DFT results

cubic boron phosphide, [001], [110] shear strain component = +3%; PET-OMat-S (machine-learned potential); isotropic average of the lattice thermal conductivity tensor at 300 K: 414.4 W/(m K); orientation-averaged phonon thermal conductivity at 300 K for isotopically pure material: 463.8 W/(m K) [observed: unstrained BP (zincblende, F-43m): thermal conductivity 4.6 W/(cm K)]
sulvanite Cu3NbS4 (P-43m); PET-OMat-S+D3(BJ) (machine-learned potential); isotropic average of the lattice thermal conductivity tensor at 300 K: 6.606 W/(m K); orientation-averaged phonon thermal conductivity at 300 K for isotopically pure material: 6.683 W/(m K) [observed: thermal conductivity 2.71 W/(m K) (polycrystal, 323 K, laser flash)]
GeSiC2 (R3m); PET-OMAD-S (machine-learned potential); isotropic average of the lattice thermal conductivity tensor at 300 K: 176.9 W/(m K); κ<sub>lat</sub> ⊥ c at 300 K: 204.1 W/(m K); c-axis κ<sub>lat</sub> at 300 K: 122.4 W/(m K); orientation-averaged phonon thermal conductivity at 300 K for isotopically pure material: 237.4 W/(m K)
Mg<sub>2</sub>ZnO<sub>3</sub> (Immm, No. 71), [010], [100] shear strain component = +3.6%; PET-MAD-S 1.6 (machine-learned potential); isotropic average of the lattice thermal conductivity tensor at 300 K: 14.04 W/(m K); orientation-averaged phonon thermal conductivity at 300 K for isotopically pure material: 14.38 W/(m K)
cooperite (platinum(II) sulfide), 3 GPa; PET-OMat-S (machine-learned potential); isotropic average of the lattice thermal conductivity tensor at 300 K: 59.76 W/(m K); κ<sub>lat</sub> ⊥ c at 300 K: 59.40 W/(m K); c-axis κ<sub>lat</sub> at 300 K: 60.49 W/(m K); orientation-averaged phonon thermal conductivity at 300 K for isotopically pure material: 62.43 W/(m K)
calcium fluoride (CaF<sub>2</sub>) (Fm-3m, No. 225), +1.5% uniaxial strain parallel to [110]; DFT (r2SCAN) (remark: doubtful); isotropic average of the lattice thermal conductivity tensor at 300 K: 9.985 W/(m K); orientation-averaged phonon thermal conductivity at 300 K for isotopically pure material: 10.04 W/(m K) [observed: unstrained CaF2 (fluorite, Fm-3m): thermal conductivity 10 W/(m K) (273 K)]
MgCdSe2 (P-4m2); DFT (r2SCAN); isotropic average of the lattice thermal conductivity tensor at 300 K: 8.095 W/(m K); κ<sub>lat</sub> ⊥ c at 300 K: 8.701 W/(m K); c-axis κ<sub>lat</sub> at 300 K: 6.883 W/(m K); orientation-averaged phonon thermal conductivity at 300 K for isotopically pure material: 8.399 W/(m K)
MgZnO<sub>2</sub> (P-4m2, No. 115); DFT (r2SCAN); isotropic average of the lattice thermal conductivity tensor at 300 K: 44.85 W/(m K); κ<sub>lat</sub> ⊥ c at 300 K: 49.34 W/(m K); c-axis κ<sub>lat</sub> at 300 K: 35.88 W/(m K); orientation-averaged phonon thermal conductivity at 300 K for isotopically pure material: 49.05 W/(m K)
Si (P21/m); DFT (PBEsol) (remark: doubtful: two programs disagree under PBEsol); isotropic average of the lattice thermal conductivity tensor at 300 K: 43.25 W/(m K); orientation-averaged phonon thermal conductivity at 300 K for isotopically pure material: 44.46 W/(m K) [observed: Si (diamond, Fd-3m): thermal conductivity 1.5 W/(cm K)]
MgHfN<sub>2</sub> (Pnma, No. 62); PET-MAD-S 1.6 (machine-learned potential); isotropic average of the lattice thermal conductivity tensor at 300 K: 23.59 W/(m K); orientation-averaged phonon thermal conductivity at 300 K for isotopically pure material: 23.96 W/(m K)
Mg<sub>2</sub>CdZnO<sub>4</sub> (R-3m, No. 166), 15 GPa; PET-OMat-S (machine-learned potential); isotropic average of the lattice thermal conductivity tensor at 300 K: 11.20 W/(m K); κ<sub>lat</sub> ⊥ c at 300 K: 13.00 W/(m K); c-axis κ<sub>lat</sub> at 300 K: 7.593 W/(m K); orientation-averaged phonon thermal conductivity at 300 K for isotopically pure material: 11.58 W/(m K)
Hf<sub>2</sub>N<sub>2</sub>S (Immm, No. 71); DFT (r2SCAN) (remark: doubtful: two programs disagree under PBEsol); isotropic average of the lattice thermal conductivity tensor at 300 K: 17.66 W/(m K); orientation-averaged phonon thermal conductivity at 300 K for isotopically pure material: 17.86 W/(m K)
wurtzite cadmium sulfide, +1% uniaxial strain parallel to [0001]; PET-OMat-S (machine-learned potential); isotropic average of the lattice thermal conductivity tensor at 300 K: 15.36 W/(m K); κ<sub>lat</sub> ⊥ c at 300 K: 14.64 W/(m K); c-axis κ<sub>lat</sub> at 300 K: 16.78 W/(m K); orientation-averaged phonon thermal conductivity at 300 K for isotopically pure material: 16.05 W/(m K) [observed: unstrained CdS (P63mc): thermal conductivity 20 W/(m K) (300 K, approximate), thermal conductivity 20 W/(m K) (along c, 300 K); unstrained CdS (greenockite, P63mc): thermal conductivity 14 W/(m K) (in the basal plane)]
spinel zinc gallate (Fd-3m, No. 227); DFT (r2SCAN); isotropic average of the lattice thermal conductivity tensor at 300 K: 25.79 W/(m K); orientation-averaged phonon thermal conductivity at 300 K for isotopically pure material: 26.24 W/(m K) [observed: thermal conductivity 22.1 W/(m K) (spinel, single crystal, 298 K)]
Ba<sub>3</sub>ZrSn<sub>2</sub>O<sub>9</sub> (P-3m1, No. 164); DFT (r2SCAN) (remark: doubtful: two programs disagree under PBEsol); isotropic average of the lattice thermal conductivity tensor at 300 K: 7.721 W/(m K); κ<sub>lat</sub> ⊥ c at 300 K: 7.726 W/(m K); c-axis κ<sub>lat</sub> at 300 K: 7.712 W/(m K); orientation-averaged phonon thermal conductivity at 300 K for isotopically pure material: 7.794 W/(m K)
HfZrO4 (Pmmn), 2 + 2 superlattice; DFT (PBEsol); isotropic average of the lattice thermal conductivity tensor at 300 K: 3.542 W/(m K); orientation-averaged phonon thermal conductivity at 300 K for isotopically pure material: 3.547 W/(m K)
aluminum antimonide (AlSb), ε<sub>biax</sub> = +1.6% in the (110) plane; PET-OMat-S (machine-learned potential); isotropic average of the lattice thermal conductivity tensor at 300 K: 38.84 W/(m K); orientation-averaged phonon thermal conductivity at 300 K for isotopically pure material: 40.48 W/(m K) [observed: unstrained AlSb (F-43m): thermal conductivity 0.56 W/(cm K)]
zinc-blende magnesium selenide (F-43m, No. 216), ε<sub>biax</sub> = -1.2% in the (001) plane; PET-OMAD-S (machine-learned potential); isotropic average of the lattice thermal conductivity tensor at 300 K: 11.89 W/(m K); κ<sub>lat</sub> ⊥ c at 300 K: 11.89 W/(m K); c-axis κ<sub>lat</sub> at 300 K: 11.88 W/(m K); orientation-averaged phonon thermal conductivity at 300 K for isotopically pure material: 12.46 W/(m K)
cadmium selenide (CdSe) (P4<sub>2</sub>/mnm, No. 136); PET-MAD-S 1.6 (machine-learned potential); isotropic average of the lattice thermal conductivity tensor at 300 K: 2.170 W/(m K); κ<sub>lat</sub> ⊥ c at 300 K: 1.975 W/(m K); c-axis κ<sub>lat</sub> at 300 K: 2.561 W/(m K); orientation-averaged phonon thermal conductivity at 300 K for isotopically pure material: 2.192 W/(m K) [observed: CdSe (P63mc): thermal conductivity 9 W/(m K) (300 K, approximate); CdSe (hexagonal, point group 6mm, P63mc): thermal conductivity 6.2 W/(m K) (single crystal, in the basal plane, 293 K), thermal conductivity 6.9 W/(m K) (single crystal, along c, 293 K)]
B<sub>2</sub>NP (Pmn2<sub>1</sub>, No. 31), -1.5% uniaxial strain parallel to [010]; PET-OMat-S (machine-learned potential); isotropic average of the lattice thermal conductivity tensor at 300 K: 64.40 W/(m K); orientation-averaged phonon thermal conductivity at 300 K for isotopically pure material: 67.95 W/(m K)
Na<sub>2</sub>Li<sub>2</sub>HfO<sub>4</sub> (C2/m, No. 12); DFT (r2SCAN); isotropic average of the lattice thermal conductivity tensor at 300 K: 9.278 W/(m K); orientation-averaged phonon thermal conductivity at 300 K for isotopically pure material: 9.324 W/(m K)
RbLiTe (P4/nmm, No. 129); DFT (r2SCAN); isotropic average of the lattice thermal conductivity tensor at 300 K: 2.041 W/(m K); κ<sub>lat</sub> ⊥ c at 300 K: 2.463 W/(m K); c-axis κ<sub>lat</sub> at 300 K: 1.199 W/(m K); orientation-averaged phonon thermal conductivity at 300 K for isotopically pure material: 2.105 W/(m K)
zinc-blende gallium nitride, 8 GPa; DFT (r2SCAN); isotropic average of the lattice thermal conductivity tensor at 300 K: 267.1 W/(m K); orientation-averaged phonon thermal conductivity at 300 K for isotopically pure material: 369.1 W/(m K) [observed: GaN (hexagonal, P63mc) at ambient pressure: thermal conductivity 210 W/(m K)]
RbLi2ScSb2 (P-3m1); DFT (r2SCAN); isotropic average of the lattice thermal conductivity tensor at 300 K: 0.952 W/(m K); κ<sub>lat</sub> ⊥ c at 300 K: 1.156 W/(m K); c-axis κ<sub>lat</sub> at 300 K: 0.545 W/(m K); orientation-averaged phonon thermal conductivity at 300 K for isotopically pure material: 0.969 W/(m K)
SrMg<sub>2</sub>N<sub>2</sub> (P-3m1, No. 164); DFT (r2SCAN); isotropic average of the lattice thermal conductivity tensor at 300 K: 11.80 W/(m K); κ<sub>lat</sub> ⊥ c at 300 K: 13.27 W/(m K); c-axis κ<sub>lat</sub> at 300 K: 8.854 W/(m K); orientation-averaged phonon thermal conductivity at 300 K for isotopically pure material: 12.00 W/(m K)
ZnTe (F-43m); DFT (PBEsol); isotropic average of the lattice thermal conductivity tensor at 300 K: 22.67 W/(m K); orientation-averaged phonon thermal conductivity at 300 K for isotopically pure material: 23.94 W/(m K) [observed: thermal conductivity 0.18 W/(cm K) (300 K, lattice part)]
zinc-blende beryllium sulfide (F-43m, No. 216); DFT (PBEsol); isotropic average of the lattice thermal conductivity tensor at 300 K: 182.0 W/(m K); orientation-averaged phonon thermal conductivity at 300 K for isotopically pure material: 201.3 W/(m K)
BeZn3Te4 (I-42m); PET-OMat-S+D3(BJ) (machine-learned potential); isotropic average of the lattice thermal conductivity tensor at 300 K: 14.79 W/(m K); κ<sub>lat</sub> ⊥ c at 300 K: 15.33 W/(m K); c-axis κ<sub>lat</sub> at 300 K: 13.71 W/(m K); orientation-averaged phonon thermal conductivity at 300 K for isotopically pure material: 15.40 W/(m K)
Al<sub>3</sub>AsSb<sub>2</sub> (I-4m2, No. 119), +3% uniaxial strain parallel to [001]; PET-OMat-S+D3(BJ) (machine-learned potential); isotropic average of the lattice thermal conductivity tensor at 300 K: 28.23 W/(m K); κ<sub>lat</sub> ⊥ c at 300 K: 30.56 W/(m K); orientation-averaged phonon thermal conductivity at 300 K for isotopically pure material: 28.70 W/(m K)
zinc monoarsenide (ZnAs) (Pbca, No. 61); PET-OMat-S (machine-learned potential); isotropic average of the lattice thermal conductivity tensor at 300 K: 2.557 W/(m K); orientation-averaged phonon thermal conductivity at 300 K for isotopically pure material: 2.566 W/(m K) [observed: thermal conductivity 2 W/(m K) (295 K, total conductivity measured at 2-400 K)]
Mg<sub>5</sub>ZnO<sub>6</sub> (P-3m1, No. 164), ε<sub>biax</sub> = +1.5% in the (0001) plane; PET-OMat-S (machine-learned potential); isotropic average of the lattice thermal conductivity tensor at 300 K: 8.990 W/(m K); κ<sub>lat</sub> ⊥ c at 300 K: 10.45 W/(m K); c-axis κ<sub>lat</sub> at 300 K: 6.070 W/(m K); orientation-averaged phonon thermal conductivity at 300 K for isotopically pure material: 9.263 W/(m K)
calcium peroxide (CaO<sub>2</sub>) (Immm, No. 71); PET-OMat-S (machine-learned potential); isotropic average of the lattice thermal conductivity tensor at 300 K: 9.607 W/(m K); orientation-averaged phonon thermal conductivity at 300 K for isotopically pure material: 9.695 W/(m K)